DFT results

crystal & symmetry & case & method & result & measured \\
\hline
Al2 Nb1 Ru4 Ti1 & R-3m, no. 166 & $\mathrm{Ru_{Al}}^{×}$, calculated in a cell of 32 atoms & r²SCAN+SOC & density of states within about 0.4 eV of the Fermi level 0.380 states/eV per atom & - \\
Cd1 Mn1 S1 Se1 & R3m, no. 160 & - & r²SCAN & density of states within about 0.4 eV of the Fermi level 0.028 states/eV per atom; largest spin moment on one atom 4.322 μB & - \\
iridium oxide (IrO$_2$) & Cmmm, no. 65 & $\mathrm{V_{O}}^{×}$ (site 2 of 2), 24-atom simulation cell, +1% equibiaxial strain parallel to (110) & GGA-PBEsol & density of states within about 0.4 eV of the Fermi level 0.487 states/eV per atom & - \\
Au1 Sb1 Te2 & R3m, no. 160 & $\mathrm{Co_{Au}}$, on 1 of 7 sublattice sites & GGA-PBE & density of states within about 0.4 eV of the Fermi level 0.567 states/eV per atom & - \\
C1 N1 Zr2 & R-3m, no. 166 & $\mathrm{V_{N}}^{×}$, calculated in a cell of 28 atoms & GGA-PBEsol & density of states within about 0.4 eV of the Fermi level 0.238 states/eV per atom & - \\
Ta2Si & I4/mcm & Ge substituting for Si, 1 in 8 & GGA-PBE & density of states within about 0.4 eV of the Fermi level 0.578 states/eV per atom & - \\
C1 N2 Nb3 & P-6m2, no. 187 & - & GGA-PBEsol & density of states within about 0.4 eV of the Fermi level 0.389 states/eV per atom & - \\
B2 Cu1 Ir2 Pd1 & Cc, no. 9 & - & LDA & density of states within about 0.4 eV of the Fermi level 0.367 states/eV per atom & - \\
WC-type niobium nitride & - & $\mathrm{Sn_{Nb}}$, 12.5% Sn doping, +0.75% biaxial strain in the (0001) plane & GGA-PBE & density of states within about 0.4 eV of the Fermi level 0.187 states/eV per atom & - \\
Co1 Fe1 Si1 & P-3m1, no. 164 & $\mathrm{Ga_{Fe}}$ (site 2 of 2), -1.2% biaxial strain in the (0001) plane (indexed on the ordered cell), 25% Ga doping & GGA-PBE & density of states within about 0.4 eV of the Fermi level 0.633 states/eV per atom; spin polarisation near the Fermi level 4.10 %; net spin moment of the cell 7.364 μB; largest spin moment on one atom 2.763 μB & - \\
PtCuAl4 & R-3m & Sn substituting for Al (10-fold site), 1 in 16 & GGA-PBE & density of states within about 0.4 eV of the Fermi level 0.335 states/eV per atom & - \\
fcc silver & - & - & rev-vdW-DF2 & density of states within about 0.4 eV of the Fermi level 0.286 states/eV per atom; shear modulus (Hill average) 29.90 GPa; Young's modulus (Hill average) 81.40 GPa; elastic constant C11 119.1 GPa; elastic constant C12 87.17 GPa; elastic constant C44 45.47 GPa & shear modulus = 28 GPa (approximate), Young's modulus = 82.7 GPa (293 K, isotropic aggregate), C11 = 124 GPa (single crystal, 300 K), C12 = 92 GPa (cubic, 298 K), C44 = 46.12 GPa (fcc, single crystal, 300 K) \\